Zn2PCl (space group I-42d) | NEVPT2 | Co²⁺ ⁴A_2 → ⁴T_1(F) transition energy 0.7 eV | d–d excitation energy to the ⁴T_1(P) state of Co(II) 2.27 eV
BiCuCl4 (space group P21/c) | DFT (r2SCAN) | volume 27.8 Å3/atom
RuSb₂Sr (space group Cmcm) | DFT (r2SCAN) | formation enthalpy -0.56 eV/atom
(112̄0)-oriented LaO₃Sc surface (space group P6₃/mmc) | DFT (r2SCAN) | surface energy σ 0.95 J m-2
Zr6C5O (space group C2/m) | DFT (r2SCAN) | calculated density 6.68 g cm⁻³ | decomposition energy ΔE_d (compound minus competing phases) -21 meV/atom | cohesive energy per atom 7.63 eV/atom | Fermi-level density of states 0.21 per eV per atom
AlTi3SiN6 (space group P21/m) | DFT (r2SCAN) | volume 10.1 Å3/atom
GaHg₂Sn (space group I4̄2d) | the RPA on formation and cohesion (on r2SCAN's orbitals) | cohesive energy E_coh from ACFDT-RPA 1.62 eV/atom
CdCu₂S₂Se₂Si (space group Pmn2₁), Va_Se defect | the study of a defect in HSE06 (with r2SCAN+rVV10's lattice and size correction) | donor level below the CBM (HSE06) 1.83 eV | E_A − E_VBM of the defect (HSE06) 1.79 eV | min(E_T − E_V, E_C − E_T) for the deepest defect level in HSE06 0.12 eV
CoGe₂Yb (space group Cmcm) | DFT (r2SCAN) | shear modulus 33 GPa | elastic modulus 90 GPa
Zr13Hg6N8 (space group R-3m) | DFT (r2SCAN) | magnetic moment per atom 0.00 μB/atom
CsNi₂Sb₂ (space group I4/mmm) | r2SCAN+rVV10 | formation enthalpy -0.26 eV/atom
Cs₂F₃O₃Tc (space group Cmc2₁) | r2SCAN+rVV10 | formation enthalpy -2.37 eV/atom
Bi₁₆GeO₄₉Si₁₁ (space group P1) | hybrid DFT (HSE06) | theoretical band gap including spin-orbit coupling 4.62 eV | calculated density 6.61 g cm⁻³ | decomposition energy ΔE_d (compound minus competing phases) 26 meV/atom
O₄₈PdTa₁₆Zn₇ (space group Cmmm) | r2SCANh | magnetic moment per atom 0.03 μB/atom
(110)-oriented LaPd₃Se₄ surface (space group Pm3̄n) | DFT (r2SCAN) | surface energy σ 0.68 J m-2
Nd₇O₂₄Ru₈Th (space group Pmm2) | DFT (r2SCAN) | formation enthalpy -2.37 eV/atom
(0001)-oriented Ba₂KPt₈ surface (space group P3m1), another termination | DFT (r2SCAN) | surface energy σ 0.94 J m-2
α-MoO₃ (space group Pnma) | hybrid DFT (HSE06) | theoretical VBM–CBM gap 3.31 eV; vs measured: band gap = 2.9 eV (crystalline)
In₃N₂Na₄Zr₄ (space group P3m1) | r2SCAN+rVV10 | shear modulus 17 GPa | elastic modulus 46 GPa
BaFe₈O₂₄Sr₁₁ (space group C2/m) | r2SCAN+U | volume 14.0 Å3/atom
(101)-oriented Cu₂RhTh₂ surface (space group Cmcm) | DFT-PBEsol | work function φ 3.46 eV
Co21Al2B6 (space group Fm-3m) | RPBE (remark: on (111)) | RPBE electric double-layer capacitance 17.7 μF/cm² | RPBE potential of zero charge U_PZC 0.09 V
Ba₅HfIn₃Nb₃O₁₈ (space group C2/m), Va_In⁰ defect | DFT (r2SCAN) | total magnetic moment change ΔM upon vacancy formation 1 Bohr magnetons
LiNb5O8 (space group P21/c) | DFT (r2SCAN) | calculated density 5.31 g cm⁻³ | decomposition energy ΔE_d (compound minus competing phases) 124 meV/atom | cohesive energy per atom 6.50 eV/atom
alpha-MnS, face: (1 1 1), rich: S | DFT (r2SCAN) | (111) surface energy γ for the lowest-energy termination at the sulfur-rich limit 0.63 J m-2 | Φ of the (111) surface (lowest-energy termination, S-rich limit) 6.47 eV
O₂Sr (space group C2/c) | DFT (r2SCAN) | volume 14.6 Å3/atom; vs measured: O2Sr (I4/mmm): volume = 13.76 Å³/atom (diffraction)
As₄SbSc₄Y (space group I4/m), face: (0 0 1) | DFT (r2SCAN) | proportion of the equilibrium crystal habit covered by {001} faces 38 %
N₃Sc₂Ti₂ (space group R3̄m), dilute O solute | DFT (r2SCAN) | solution energy of O on the N site -6.86 eV | ΔH_sol(O on N site) at saturation 0.15 eV | O_N defect relaxation volume ΔV_rel -1.9 Å^3
SrCaSiO4 (space group Pnma), (010) surface | DFT (r2SCAN) | surface energy σ 1.16 J m-2
CMgNi₃ (space group Pm3̄m) | DFT (r2SCAN) | volume 10.8 Å3/atom
alpha-Mg, dilute As solute | DFT (r2SCAN) | solution energy of As on the Mg site -0.38 eV | ΔH_sol(As on Mg site) at saturation 1.60 eV | As_Mg defect relaxation volume ΔV_rel -8.8 Å^3
(0001)-oriented Cl₄Dy₆H₈O₃ surface (space group P3m1), against: GaAs | HSE06, as a correction to r2SCAN+rVV10 (remark: from the mean of two unlike faces; 4f levels left out) | HSE06 depth of the valence band maximum below the vacuum level 6.03 eV | HSE06 electron affinity 4.05 eV